DFT results

When a (100)-oriented slab of CaCo$_4$As$_2$ (film thickness ~14 Å, plane indexed on the ordered lattice, Sb replacing the outermost As atoms) is calculated with HSE, the calculated band gap is 0.00 eV.

When the (10$\bar{1}$0) facet of Hf$_3$RhPd$_2$Al$_3$ (P$\bar{6}$2m) (thickness t = 6.2 Å) is calculated with r2SCAN+D3(BJ)-ATM, the calculated band gap is 0.00 eV.

When the (100) facet of NbCoAl (Pnma) (thickness t = 9.0 Å) is calculated with HSE, the calculated band gap is 0.00 eV.

When the (10$\bar{1}$0) facet of Y$_2$Ni$_3$Cu (P6$_3$/mmc) (thickness t = 13.2 Å) is calculated with r²SCAN, the calculated band gap is 0.00 eV.

We ran HSE on the (110) facet of CaNbO$_4$ (P$\bar{1}$) (thickness t = 7.5 Å) and found that its calculated band gap is 4.54 eV.

When Sc$_2$Mn$_3$ZnCd$_3$ (Cm) is calculated with HSE, the calculated band gap is 0.00 eV.

We ran r²SCAN on the (11$\bar{2}$0) facet of ordered Mg$_{0.25}$Zn$_{0.75}$Te (P3m1) (thickness t = 8.7 Å) and found that its calculated band gap is 2.70 eV. In experiments on bulk Mg0.25Zn0.75Te (alloy, F-43m), the band gap is 2.4 eV (UV-vis-NIR transmittance).

We ran GGA-PBEsol on CsTlTeSe2 (C2/m) and found that its calculated band gap is 0.00 eV.

We ran r²SCAN on the (110) facet of Y$_3$Pd$_2$Al (P4/mmm) (thickness t = 4.9 Å) and found that its calculated band gap is 0.00 eV.

We ran r²SCAN on the (100) facet of ordered Mg$_{0.75}$Zn$_{0.25}$Ga (Immm) (thickness t = 6.0 Å) and found that its calculated band gap is 0.00 eV.

We ran GGA-PBEsol on the (110) facet of scandium monotelluride (ScTe) (P4/nmm) (thickness t = 11.3 Å) and found that its calculated band gap is 0.00 eV.

When CoTaNbSe6 (Cm) is calculated with r2SCAN+rVV10, the calculated band gap is 0.00 eV.

We ran HSE on the (110) facet of Ag$_4$Al (I4/m) (thickness t = 9.0 Å) and found that its calculated band gap is 0.00 eV.

When the (100) surface of InAl2NP2 (Imm2) (7.5 Å film) is calculated with r²SCAN, the calculated band gap is 2.00 eV.

When the (001) surface of PbSnSe2 (Cmmm) (15.1 Å film) is calculated with HISS, the calculated band gap is 0.78 eV.

We ran GGA-PBEsol on β-beryllium monoxide and found that its calculated band gap is 7.05 eV. In experiments on BeO (P63mc), the band gap is 10.6 eV.

We ran HSE on the (10-10) surface of Mg3Y3Au2Cu (P-62m) (13.0 Å film) and found that its calculated band gap is 0.00 eV.

When the (110) facet of FrTlCl$_3$ (Fm$\bar{3}$m) (thickness t = 7.8 Å) is calculated with HSE, the calculated band gap is 3.04 eV.

We ran vdW-DF-cx on CuBiSF2 (Cmcm) (remark: doubtful: it relaxed to a cell whose proportions differ from the given one's by over 8%) and found that its calculated band gap is 1.60 eV.

We ran BEEF-vdW on a (110)-oriented slab of Sc$_3$GaO (film thickness ~13 Å, plane indexed on the ordered lattice, Bi replacing the outermost Sc atoms) and found that its calculated band gap is 0.00 eV.

We ran r²SCAN on Ta$_5$Co (C2/m) and found that its calculated band gap is 0.00 eV.

When a sheet of BiSbSe3 (Pmn21) (1 layer) is calculated with HSE06+D3(BJ), the calculated band gap is 1.38 eV.

We ran GW (G0W0@r2SCAN) on the (100) facet of Cs$_2$TeCl$_4$Br$_2$ (I4/mmm) (thickness t = 7.5 Å) and found that its calculated band gap is 5.27 eV.

We ran sX-LDA on a two-dimensional structure of Ge$_2$Si$_{10}$H$_3$ (H → Br in the outermost H layer) and found that its calculated band gap is 0.81 eV.

We ran DD-RSH-CAM on Mg$_2$MnI$_6$ (P$\bar{3}$1m) and found that its calculated band gap is 5.00 eV.

When ScInGa$_2$O$_6$ (Imm2) is calculated with HISS+SOC, the calculated band gap is 5.09 eV.

When ordered Cd$_{0.5}$Hg$_{0.5}$Se (Cm) is calculated with r²SCAN (remark: doubtful: the gap is so narrow that the bands may be crossed or inverted), the calculated band gap is 0.13 eV.

When SrCuO$_4$ (P$\bar{1}$) is calculated with HSE, the calculated band gap is 2.45 eV.

When a (11$\bar{2}$0)-oriented slab of SrHgO$_2$ (ca. 12 Å thick, outermost mercury exchanged for zinc) is calculated with HSEsol, the calculated band gap is 3.73 eV.

We ran HSE on Cu$_4$Pd$_3$In$_3$Sn$_2$ (Cm) and found that its calculated band gap is 0.00 eV.

We ran HSE on Fe$_2$MnGeN (I4/mcm) and found that its calculated band gap is 0.00 eV.

When the (100) facet of LaCoGe$_3$ (I4mm) (thickness t = 8.6 Å) is calculated with HSE, the calculated band gap is 0.00 eV. In the lab, bulk LaCoGe3 (I4mm) shows a band gap of 0 eV (a metal, no gap).